DFT results

According to DFT (PBE), B substituting for C (site 1 of 2) in 4H-SiC in P63mc (1 in 16) has a lattice parameter along the a axis of 3.102 Å, a lattice constant c of 10.22 Å, a ⟨d⟩ from the doped site to its 4 NNs of 1.956 Å and a relative variation of the volume per atom of 1.391 %. At the DFT (PBEsol) level, Al7As4Sb3 in R3m shows a lattice parameter along the a axis of 4.163 Å and a lattice constant c of 71.56 Å. According to DFT-LDA, the point defect B_Si (site 1 of 2) in trigonal SnSi2Ge3 in P3m1, trigonal (doped with 12.5% boron) has a lattice parameter along the a axis of 3.944 Å, a lattice constant c of 9.839 Å, a ⟨d⟩ from the doped site to its 4 NNs of 2.144 Å and a relative variation of the volume per atom of -3.830 %. At the DFT (PBEsol) level, cubic RuGe2 in Fm-3m, cubic shows a lattice parameter along the a axis of 5.859 Å, a ρ of 8.134 g/cm3, an average nearest-neighbor distance of 2.537 Å and a minimum interatomic distance of 2.537 Å. At the DFT (PBEsol) level, the point defect Ta_W (site 1 of 3) in tetragonal W3MoO12 in P4, tetragonal (substituted fraction x = 1/6) shows a lattice parameter along the a axis of 5.329 Å, a lattice constant c of 7.905 Å, a ⟨d⟩ from the doped site to its 5 NNs of 1.923 Å and a relative variation of the volume per atom of 3.872 %. At the PBE+D3(BJ) level, rhombohedral BiSbSeTe2 in R3m, rhombohedral shows a lattice parameter along the a axis of 4.246 Å and a lattice constant c of 29.65 Å. Measurements on CdSnAs2 (chalcopyrite, I-42d) find a density of 5.72 g/cm³. At the DFT (PBEsol) level, rhombohedral cadmium tin arsenide (CdSnAs2) in R-3m, rhombohedral shows a lattice parameter along the a axis of 3.967 Å, a lattice constant c of 19.54 Å, a ρ of 7.125 g/cm3, an average nearest-neighbor distance of 2.808 Å and a minimum interatomic distance of 2.807 Å. At the DFT (PBE) level, the point defect Nb_Ti in tetragonal BST50 (BaSrTi2O6) in I4mm, tetragonal (substituted fraction x = 1/6) shows a lattice parameter along the a axis of 5.658 Å, a lattice constant c of 8.017 Å, a ⟨d⟩ from the doped site to its 5 NNs of 2.004 Å and a relative variation of the volume per atom of 0.116 %. When IrAl (Pm-3m) is measured, a = 2.987 Å and the density is 13.709 g/cm³ (X-ray). According to DFT (PBEsol), CsCl-type IrAl has a lattice parameter along the a axis of 2.989 Å, a ρ of 13.63 g/cm3, an average nearest-neighbor distance of 2.589 Å and a minimum interatomic distance of 2.589 Å. According to DFT (PBEsol), the point defect Sb_Si in alpha-cristobalite silica (substituted fraction x = 1/8) has a lattice parameter along the a axis of 5.062 Å, a lattice constant c of 7.369 Å and a ⟨d⟩ from the doped site to its 4 NNs of 1.976 Å. At the r2SCAN meta-GGA level, rhombohedral ZnHfO3 in R3c, rhombohedral shows a lattice parameter along the a axis of 5.274 Å, a lattice constant c of 14.29 Å, a ρ of 8.451 g/cm3 and an average nearest-neighbor distance of 2.004 Å. According to DFT (PBEsol), the point defect Au_Co in tetragonal Fe2CoNi in P4/mmm, tetragonal (doped with 25% gold) has a lattice parameter along the a axis of 3.571 Å, a lattice constant c of 3.520 Å, a ⟨d⟩ from the doped site to its 12 NNs of 2.567 Å and a relative variation of the volume per atom of 4.410 %. According to PBE+D3(BJ), the point defect P_S (site 4 of 4) in triclinic MoReS2Se2 in P1, triclinic (substituted fraction x = 1/8) has a lattice parameter along the a axis of 3.180 Å, a cell length b of 5.516 Å, a lattice constant c of 12.80 Å, a ⟨d⟩ from the doped site to its 3 NNs of 2.438 Å and a relative variation of the volume per atom of -0.448 %. According to DFT (PBE), hexagonal CaFCl in P63/mmc, hexagonal has a lattice parameter along the a axis of 3.926 Å and a lattice constant c of 8.414 Å. According to DFT (PBEsol), rhombohedral NbRe3S4Te4 in R3m, rhombohedral has a lattice parameter along the a axis of 7.023 Å and a lattice constant c of 18.25 Å. According to DFT (PBE), the point defect Sb_Sn (site 2 of 3) in tetragonal Ir5Sn7 in I4mm, tetragonal (doped with 14.3% antimony) has a lattice parameter along the a axis of 8.676 Å, a lattice constant c of 6.565 Å, a ⟨d⟩ from the doped site to its 10 NNs of 3.027 Å and a relative variation of the volume per atom of 0.396 %.